Sr3CaO12 in C2, +3.6% shear strain between [010] and [001]
functional: r²SCAN
mean NN distance: 1.713 Å
shortest center-to-vertex distance in the Ca coordination polyhedron: 2.359 Å
largest Ca–ligand distance in the first coordination shell: 2.424 Å

AlAs2In2Sb in P-3m1, #164
functional: PET-OMat-S (machine-learned potential)
remark: without LO-TO splitting
maximum zone-center phonon frequency (no LO-TO splitting): 208 cm⁻¹

IrPt2Ru3Sn3Ti3 in Imm2, #44
functional: HSEsol
cell volume per atom: 15.3 A^3/atom

OSbSe in I4/mmm, #139
functional: PBEsol+D3(BJ)
E_form: -0.78 eV/atom

KRhSe2 in R-3m
functional: PBEsol+DMFT
largest local d moment surviving at long times in the paramagnet: 0.000 μB
max. instantaneous d moment: 1.167 μB

CdNZr2 in Cmcm, #63, at the lattice parameters of Zr2ZnN
functional: HSE06
calculated energy gap: 0.00 eV

ST12 Si
functional: r²SCAN
cell volume per atom: 18.3 A^3/atom
lab value: Si (Fd-3m): volume = 20.02 Å³/atom (diffraction)

FeK5O4 in Pmmn, #59
functional: r²SCAN
maximum local spin moment: 3.950 μB

AgCd2GaS4 in Pmn21, -4.5% biaxial strain in the (001) plane, other dimensions held
functional: DD-RSH-CAM
calculated energy gap: 2.75 eV
lab value: unstrained AgCd2GaS4 (orthorhombic, Pmn21): optical gap = 2.15 eV (300 K)

MgHfZnCd in Pmmm
functional: PBEsol
cell volume per atom: 18.7 A^3/atom

Co6NiTi5 in Immm, #71, [010], [100] shear strain component = +2.25%
functional: SCAN
calculated energy gap: 0.00 eV

Cu4NiPt2Rh in I4/mmm, #139, -1.5% isotropic strain within the (001) plane
functional: r²SCAN
near-Fermi-level density of states (DOS, window half-width ≈ 0.2 eV): 1.236 states/eV per atom
total energy per atom referenced to zero strain: 3.017 meV per atom
average in-plane normal stress (+ tensile, − compressive): -2.731 GPa

chalcopyrite InLiS2
functional: OFR2
m_e*: 0.31 m₀

GaMn4N2Zn in P-6m2, #187
functional: HSE06
remark: doubtful
E_form: -0.12 eV/atom

Ga7P4Sb3 in R3m, #160, -1.5% isotropic strain within the (11-20) plane
functional: PBEsol
cell volume per atom: 23.1 A^3/atom

Mg2S3Ta in P-3m1, #164
functional: SevenNet-0 (machine-learned potential)
elastic stiffness c44: 36.66 GPa
Hill-averaged Poisson ratio: 0.380
v_L (polycrystal): 5.471 km/s
shear sound speed (polycrystalline): 2.410 km/s
elastic Debye temperature θ_D: 316.1 K

L12 FeNi3, +3% isotropic strain within the (111) plane
functional: r²SCAN
near-Fermi-level density of states (DOS, window half-width ≈ 0.2 eV): 0.586 states/eV per atom
mean Fermi velocity ⟨v_F⟩: 3.684 10⁵ m/s
spin polarisation near the Fermi level: -56.33 %
maximum local spin moment: 3.230 μB
total energy per atom referenced to zero strain: 25.30 meV per atom
average in-plane normal stress (+ tensile, − compressive): 11.62 GPa
lab value: unstrained FeNi3 (Pm-3m): ordered moment = 3 μB (for Fe, ordered alloy, approximate value, neutron scattering)

AgAsSr in I4_1md, #109
functional: PET-MAD-S 1.6 (machine-learned potential)
softest optical mode frequency at q = 0 (negative if unstable): 53.16 cm⁻¹

BIn4NP4 in R3m, #160, uniaxial strain ∥ [0001]: -1.2%
functional: N12
calculated energy gap: 0.00 eV

HOScSe in Cmc2_1, #36
functional: rev-vdW-DF2
remark: doubtful
m_e*: 1.76 m₀

Ag5F4I in I4/m
functional: PBEsol
E_form: -0.75 eV/atom

rutile NbO2
functional: r²SCAN
near-Fermi-level density of states (DOS, window half-width ≈ 0.2 eV): 0.469 states/eV per atom
Hill shear modulus: 103.6 GPa
VRH Young's modulus: 274.1 GPa
E − E(I41/a): 47.31 meV per atom
Hill-averaged Poisson ratio: 0.323
v_L (polycrystal): 8.219 km/s
lab value: NbO2 (tetragonal, I41/a): shear modulus = 97.19 GPa (296 K, Hill average from single-crystal constants, ultrasonic pulse), Poisson's ratio = 0.318 (298 K, Hill average from single-crystal constants, ultrasonic pulse), longitudinal speed of sound = 7.832 km/s (296 K, Hill average from single-crystal constants, ultrasonic pulse)

Ba3O7Ti2 in Imm2, #44, -3% isotropic strain within the (010) plane
functional: rSCAN
calculated min. direct gap: 2.435 eV

Cl6IrMgRb in P312, #149
functional: PET-MAD-S 1.6 (machine-learned potential)
softest optical mode frequency at q = 0 (negative if unstable): 62.36 cm⁻¹